## B2 LuZn
PET-OMAD-S (machine-learned potential) results
bulk modulus B: 74 GPa

## wurtzite BN
GFN1-xTB (tight binding) results
total energy per atom referenced to the zinc-blende (B3) structure: 23.74 meV per atom

## hcp Hf, 1.5 GPa
PBE results
atomic volume: 22.3 Å³ per atom
observed: Hf (P63/mmc) at ambient pressure: volume = 22.38 Å³/atom (diffraction)

## rhombohedral NaN₃
r2SCAN results
atomic volume: 14.2 Å³ per atom

## C54 TiSi2 [Fddd], +2% biaxial strain in the (001) plane, other dimensions held
MACE-MPA-0 (machine-learned potential) results
strain energy per atom: 10.16 meV per atom
mean biaxial stress (tension positive): 5.735 GPa

## MgCdBeS₃ [P3m1]
PET-OMAD-S (machine-learned potential) results
remark: without LO-TO splitting
ω_max(Γ): 583 cm⁻¹

## TiVSiGe [Cmm2]
PBEsol results
remark: without LO-TO splitting
ω_max(Γ): 388 cm⁻¹

## Au [Fm-3m]
r2SCAN results
room-temperature resistivity: 2.9 μΩ-cm
observed: resistivity = 2.4 μΩ cm (fcc, 293 K)

## CuAu-ordered GaAlN₂, (001) plane strained biaxially by +2.4%
PBE+D3(BJ) results
remark: doubtful
harmonic mean of the directional hole effective masses: 0.549 m₀

## SnSi₃ [R3m]
SCAN results
atomic volume: 23.4 Å³ per atom

## GeSi3 [P3m1], +0.8% biaxial strain in the (0001) plane
PBEsol results
strain perpendicular to the (0001) plane: -0.268 %

## InAlN₂ [R3m]
r2SCAN results
conduction-band effective mass: 0.16 m₀

## L12 TaCo₃ [Pm3̄m]
AM05 results
DOS within ~0.2 eV of E_F: 1.075 states/eV per atom
average band velocity magnitude at E_F: 2.421 10⁵ m/s

## geikielite (MgTiO₃), 5 GPa
PBE results
atomic volume: 10.2 Å³ per atom
observed: MgTiO3 (R-3) at ambient pressure: volume = 10.26 Å³/atom (diffraction)

## Rb₂PtSe₂ [Immm]
HSE06@PBE results
calculated smallest valence-to-conduction band gap at the same k-point: 2.675 eV

## Ti2InC [P63/mmc], -1% biaxial strain in the (0001) plane
PBEsol results
calculated bandgap: 0.00 eV
observed: unstrained Ti2InC (P63/mmc): band gap = 0 eV (a metal, no gap)